{"formula": "bct tin", "sg": "I4/mmm", "xc": "GGA-PBEsol", "elastic constant C44 [GPa]": 23.92}
{"formula": "Y2CO", "sg": "R-3m", "xc": "MACE-MPA-0 (machine-learned potential)", "elastic constant C44 [GPa]": 67.34, "Poisson's ratio (Hill average)": 0.244, "longitudinal speed of sound in a polycrystal [km/s]": 6.399, "transverse speed of sound in a polycrystal [km/s]": 3.725, "elastic Debye temperature [K]": 492.6}
{"formula": "Mg2TiGeO6", "sg": "R3", "xc": "MACE-MPA-0 (machine-learned potential)", "elastic constant C44 [GPa]": 79.16, "Poisson's ratio (Hill average)": 0.276, "longitudinal speed of sound in a polycrystal [km/s]": 7.893, "transverse speed of sound in a polycrystal [km/s]": 4.388, "elastic Debye temperature [K]": 669.2}
{"formula": "tetragonal SrAl2PbO6", "sg": "P4/mmm", "xc": "MACE-MPA-0 (machine-learned potential)", "elastic constant C44 [GPa]": 68.16, "Poisson's ratio (Hill average)": 0.300, "longitudinal speed of sound in a polycrystal [km/s]": 5.651, "transverse speed of sound in a polycrystal [km/s]": 3.018, "elastic Debye temperature [K]": 446.8}
{"formula": "rhombohedral ordered Mg0.5Zn0.5O", "sg": "R3m", "xc": "MACE-MPA-0 (machine-learned potential)", "elastic constant C44 [GPa]": 38.80}
{"formula": "Hf2Zr3Pb", "sg": "P-6m2", "xc": "PET-OMat-S (machine-learned potential)", "elastic constant C44 [GPa]": 39.61}
{"formula": "tetragonal PbSiGe2", "sg": "P-4m2", "xc": "MACE-MPA-0 (machine-learned potential)", "elastic constant C44 [GPa]": 21.24, "Poisson's ratio (Hill average)": 0.331, "longitudinal speed of sound in a polycrystal [km/s]": 3.352, "transverse speed of sound in a polycrystal [km/s]": 1.687, "elastic Debye temperature [K]": 189.4}
{"formula": "rhombohedral ordered RuSi0.25Ge0.75", "sg": "R3", "xc": "GGA-PBEsol", "elastic constant C44 [GPa]": 78.11, "Poisson's ratio (Hill average)": 0.303, "longitudinal speed of sound in a polycrystal [km/s]": 5.777, "transverse speed of sound in a polycrystal [km/s]": 3.073, "elastic Debye temperature [K]": 426.3}
{"formula": "hexagonal RuNbCN", "sg": "P-6m2", "xc": "PET-OMAD-S (machine-learned potential)", "elastic constant C44 [GPa]": 37.61, "Poisson's ratio (Hill average)": 0.407, "longitudinal speed of sound in a polycrystal [km/s]": 6.537, "transverse speed of sound in a polycrystal [km/s]": 2.590, "elastic Debye temperature [K]": 383.7}
{"formula": "tetragonal Li5ZrNAs2", "sg": "P4/mmm", "xc": "MACE-MPA-0 (machine-learned potential)", "elastic constant C44 [GPa]": 39.65}
{"formula": "CsCl-type MgAg", "experimental value": "C44 = 51.7 GPa (beta', single crystal, 77 K)", "xc": "r2SCAN meta-GGA", "elastic constant C44 [GPa]": 55.02, "Poisson's ratio (Hill average)": 0.306, "longitudinal speed of sound in a polycrystal [km/s]": 4.314, "transverse speed of sound in a polycrystal [km/s]": 2.280, "elastic Debye temperature [K]": 289.7}
{"formula": "wurtzite InAs", "sg": "P63mc", "experimental value": "InAs (F-43m): Poisson's ratio = 0.282 (isotropic average of measured elastic constants), longitudinal speed of sound = 4.35 km/s, transverse speed of sound = 2.35 km/s; InAs (sphalerite, F-43m): Vickers hardness = 3.3 GPa; InAs (zinc blende, F-43m): Debye temperature = 247 K", "xc": "DFT-LDA", "remark": "doubtful", "elastic constant C44 [GPa]": 21.87, "Poisson's ratio (Hill average)": 0.314, "Vickers hardness (empirical estimate) [GPa]": 3.856, "longitudinal speed of sound in a polycrystal [km/s]": 4.041, "transverse speed of sound in a polycrystal [km/s]": 2.105, "elastic Debye temperature [K]": 232.8}
{"formula": "trigonal ordered AlP0.25As0.5Sb0.25", "sg": "P3m1", "case": "at the lattice parameters of Ga4PAs2Sb", "xc": "GFN1-xTB (tight binding)", "elastic constant C44 [GPa]": 19.94, "Poisson's ratio (Hill average)": 0.245, "longitudinal speed of sound in a polycrystal [km/s]": 4.509, "transverse speed of sound in a polycrystal [km/s]": 2.621, "elastic Debye temperature [K]": 296.9}
{"formula": "cubic gold (Au)", "sg": "Fm-3m", "experimental value": "C44 = 42 GPa (cubic, single crystal, 296.5 K)", "xc": "GGA-PBE", "elastic constant C44 [GPa]": 26.38}
{"formula": "cubic ScGa", "sg": "Pm-3m", "xc": "RPBE", "elastic constant C44 [GPa]": 60.44, "Poisson's ratio (Hill average)": 0.313}
{"formula": "trigonal PbZn2N2", "sg": "P-3m1", "xc": "GGA-PBEsol", "elastic constant C44 [GPa]": 43.23, "Poisson's ratio (Hill average)": 0.318, "longitudinal speed of sound in a polycrystal [km/s]": 4.663, "transverse speed of sound in a polycrystal [km/s]": 2.410, "elastic Debye temperature [K]": 333.8}